Calculated properties

1. VWRhNi (No. 47): r²SCAN minimum optical phonon frequency ω_min at the Γ point (imaginary modes negative) 141.7 1/cm
2. Ir2Si (No. 225): LDA V/N 15 Å^3/atom
3. Ba3TiZr2O9 (No. 164): PBEsol (remark: without LO-TO splitting) highest Γ-point phonon frequency 782 1/cm
4. ordered K0.5Na0.5Mg0.25Zn0.75P (No. 42), +3% [100] uniaxial strain: PBEsol+U V/N 21 Å^3/atom
5. VPt2Se4Te2 (No. 12): LDA net magnetic moment μ 0.2 μ_B/atom
6. FrPdS2 (No. 63): HSE06 formation energy from the elements -0.6 eV per atom
7. LaAu4Zn (No. 216): BLYP density of states within about 0.2 eV of the Fermi energy 0.577 states/eV per atom
8. VTiSi (No. 129), at the lattice parameters of ZrTiSi: r²SCAN density of states within about 0.2 eV of the Fermi energy 1.145 states/eV per atom, direction-averaged Drude plasma frequency 3.410 eV, ħω_p,ab 3.847 eV, Drude ħω_p (c-axis component) 2.300 eV, ρ0λ averaged over transport directions 12.12 10⁻¹⁶ Ω m², ρλ figure of merit for basal-plane transport 9.828 10⁻¹⁶ Ω m²
9. potassium metatantalate (No. 221), +1% [111] uniaxial strain: r²SCAN energy relative to the unstrained structure 1.084 meV/atom, uniaxial tensile stress (negative in compression) 2.735 GPa
10. RbK2LaBr6 (R3), on the lattice of RbK2LaI6: r²SCAN mean nearest-neighbor separation 3.161 Å, ⟨dNN⟩ (Br site, 4-fold coordination) 3.490 Å
11. Hf2Ti3Ir (R-3m): SevenNet-0 (machine-learned potential) (remark: without LO-TO splitting) highest Γ-point phonon frequency 247 1/cm
12. BaPdBiO6 (No. 149): PBEsol (remark: without LO-TO splitting) highest Γ-point phonon frequency 592 1/cm
13. rock-salt ZnO (Fm-3m): r2SCAN+D3(BJ) V/N 10 Å^3/atom [experiment: ZnO (P63mc): volume 11.90 Å³/atom (293 K, diffraction)]
14. InAl2N3 (No. 44), +1% (010) biaxial strain: GLLB-SC theoretical energy gap 3.1 eV
15. Zr2VN3 (Amm2): AM05 density of states within about 0.2 eV of the Fermi energy 0.588 states/eV per atom
16. CrMo3Ru2 (No. 166), +1.2% (11-20) biaxial strain: TM V/N 15 Å^3/atom
17. ordered Cd0.2Hg0.8S0.6Te0.4 (No. 160): PET-MAD-S 1.6 (machine-learned potential) minimum optical phonon frequency ω_min at the Γ point (imaginary modes negative) 16.54 1/cm
18. HfZr3N (No. 221): PBEsol (remark: without LO-TO splitting) highest Γ-point phonon frequency 502 1/cm
19. ordered In0.75Al0.25P0.5Sb0.5 (No. 6): MACE-MPA-0 (machine-learned potential) bulk elastic modulus 56 GPa
20. LiAgCl2 (No. 115): PBEsol minimum optical phonon frequency ω_min at the Γ point (imaginary modes negative) 50.47 1/cm, mean clamped-ion dielectric constant 3.230, static refractive index n(0) averaged over directions 1.797, linear birefringence (e-ray index minus o-ray index) -0.006
21. HfPtAl (P63/mmc): HSE06 formation energy from the elements -1.1 eV per atom
22. TiV2Mo9 (Immm): PET-MAD-S 1.6 (machine-learned potential) aggregate shear-wave velocity VS 3.043 km s⁻¹, Debye temperature from elastic constants 407.8 K
23. CuAg3Si2Se6 (No. 1), pressurized to 1 GPa: PBEsol (remark: without LO-TO splitting) highest Γ-point phonon frequency 448 1/cm
24. CaCuZn2Sn (Fmm2): HISS+SOC density of states within about 0.4 eV of the Fermi energy 0.347 states/eV per atom
25. CdGa4P4Se (No. 160), +1% [0001] uniaxial strain: r2SCAN+SOC V/N 22 Å^3/atom
26. ordered PbZnSe1.5Te0.5 (No. 6): PET-OMAD-S (machine-learned potential) formation energy from the elements -0.5 eV per atom
27. K2ZnSnTe4 (No. 121): r²SCAN (remark: doubtful) static k value 11
28. Ti3Ru2Ga (No. 123): vdW-DF-cx density of states within about 0.2 eV of the Fermi energy 0.635 states/eV per atom
29. Hg3ZnS2Te2 (Pmm2), +2.4% biaxial strain in the (001) plane, other dimensions held: PBEsol theoretical energy gap 0.0 eV
30. ordered Mg0.5Zn0.5BeS2 (No. 111), -1% (001) biaxial strain: rSCAN V/N 17 Å^3/atom
31. Mg6GeO8 (No. 225), pressurized to 12 GPa: HSE06 theoretical energy gap 6.7 eV
32. ordered FrLiHgTe1.5Se0.5 (No. 5): r²SCAN harmonic mean of the directional hole effective masses 0.429 m_e, frequency of the highest optical mode at Γ in the computed cell 277.4 1/cm, energy of mixing ΔE_mix (reference states: FrLiHgSe2 and FrLiHgTe2, both in space group I-4m2) 6.071 meV/atom